Compound	Symmetry	Method	Remark	Atomic volume [Å^3/atom]	experiment
orthorhombic Ag2GeS3	Imm2	PET-OMat-S (machine-learned potential)	-	22.9	Ag2GeS3 (Cmc21): volume 22.06 Å³/atom (diffraction)
hexagonal ZrOs3B2	P6/mmm	MS-B86bl	-	12.8	-
tetragonal MgZn3O4	I4/mmm	DFT (PBEsol)	-	9.6	-
rhombohedral YNi2CuGa4	R-3m	PET-OMat-S (machine-learned potential)	-	15.7	-
monoclinic Be2Si2NAs3	C2	HSE06 hybrid DFT	-	15.4	-
D022 VNi3	-	r2SCAN meta-GGA	-	10.9	volume 11.14 Å³/atom (diffraction)
Ca3MgTi4O12	Pm	BEEF-vdW	-	11.4	-
orthorhombic Ru3Co2Rh3	Pmm2	r2SCAN meta-GGA	-	13.1	-
tetragonal Ag4Al	I4/m	DFT-LDA	-	15.9	-
YFe2Ge2	I4/mmm	SevenNet-0 (machine-learned potential)	-	16.2	-
orthorhombic MnZn2N3	Cmc2_1	PET-OMat-S (machine-learned potential)	not the ground state	11.5	-
VH4O2I2	C2/m	AM05	-	18.2	-
Zr2RuPd	P4/mmm	r2SCAN meta-GGA	-	17.9	-
monoclinic In2B2PAs3	Cm	DFT (PBEsol)	-	19.3	-
Mg3Y2Au2	Cmmm	DFT-LDA	-	22.7	-
monoclinic InAlGa4PAs5	Cm	r2SCAN meta-GGA	-	23.2	-
SrS3	P-421m	r2SCAN meta-GGA	-	22.6	-
tetragonal Mg3Ir2Ag	P4/mmm	r2SCAN+rVV10	-	15.5	-
monoclinic Al6P5As	C2	DFT (PBEsol)	-	20.8	-
monoclinic MgZn2HgSe2Te2	Pm	HSE06 hybrid DFT	-	28.4	-
Ca4Co4SiGeN2	C2/m	r2SCAN meta-GGA	-	16.7	-
Y6AsSb5	C2/m	SevenNet-l3i5 (machine-learned potential)	-	29.1	-
tetragonal HfTiMoPd	P4mm	r2SCAN meta-GGA	-	16.9	-
MgCu2SiSe3Te	Cm	r2SCAN meta-GGA	-	23.3	-
monoclinic Hf3S2Se2Te2	C2	HSE06+D3	-	27.0	-
orthorhombic Nb4Mo3Fe	Pmmm	DFT (PBEsol)	-	15.7	-
monoclinic Hf3SnSe6Te2	Cm	r2SCAN+D3(BJ)	-	27.4	-
Nb2MoWPt2Al10	Fmm2	PET-OMat-S (machine-learned potential)	-	15.6	-
tetragonal MgBeSn2As4	I-4	r2SCAN meta-GGA	-	24.8	-
3R-AgInO2	-	r2SCANh	-	14.6	volume 14.63 Å³/atom (diffraction)
orthorhombic SrRh2B2	Fddd	r2SCAN meta-GGA	-	15.1	volume 15.02 Å³/atom (diffraction)
rhombohedral K5LiSb2	R-3m	DFT (PBEsol)	-	36.9	-